Q: What does DFT (r2SCAN) give for tungsten trisulphide [#191]?
A: The mean atomic volume is 27.6 Å^3/atom.

Q: What does DFT (LDA) give for Al4N3As [#8]?
A: The mean atomic volume is 12.7 Å^3/atom.

Task: estimate the SevenNet-0 (machine-learned potential) result for YGaV2O8 [#82].
Answer: mean atomic volume 11.3 Å^3/atom

Task: estimate the optB88-vdW result for Cs2H2SSe [Pm] (remark: doubtful: it relaxed to a cell whose proportions differ from the given one's by over 8%).
Answer: mean atomic volume 30.6 Å^3/atom

Task: estimate the vdW-DF-C09 result for CaLaIrCu [#38].
Answer: mean atomic volume 22.2 Å^3/atom

Task: estimate the PET-OMAD-S (machine-learned potential) result for HfGe [#194] (from an initial WZ structure).
Answer: mean atomic volume 24.0 Å^3/atom

Task: estimate the MS1 result for Sr2BaGa [#99].
Answer: mean atomic volume 44.7 Å^3/atom

Task: estimate the hybrid DFT (HSE06) result for TaTiNb4Si4 [#83].
Answer: mean atomic volume 15.5 Å^3/atom

Q: What does PET-OMAD-S (machine-learned potential) give for InGa4Sb5 [#160] (external pressure of 6 GPa)?
A: The mean atomic volume is 26.8 Å^3/atom.

Task: estimate the PET-OMat-S (machine-learned potential) result for Ga3Al3P2Sb4 [#156].
Answer: mean atomic volume 26.9 Å^3/atom

Task: estimate the DFT-PBEsol result for La4Cu3Ge [Pmm2] (+1.6% biaxial strain in the (001) plane).
Answer: mean atomic volume 24.2 Å^3/atom

Task: estimate the MS-B86bl result for Ag4SrP2 [R-3m].
Answer: mean atomic volume 19.9 Å^3/atom

Q: What does hybrid DFT (HSE06) give for half-Heusler HfIrAs?
A: The mean atomic volume is 18.7 Å^3/atom.

Q: What does DFT (r2SCAN) give for ZnAlAsS [R3m] (+2% biaxial strain in the (10-10) plane)?
A: The mean atomic volume is 21.8 Å^3/atom.

Q: What does DFT (r2SCAN) give for tantalum hemicarbide [#227]?
A: The mean atomic volume is 13.9 Å^3/atom.
In experiments on Ta2C (P-3m1), the volume is 13.77 Å³/atom (293 K, diffraction).

Q: What does DFT (r2SCAN) give for Cu2MgSiO4 [#12]?
A: The mean atomic volume is 10.1 Å^3/atom.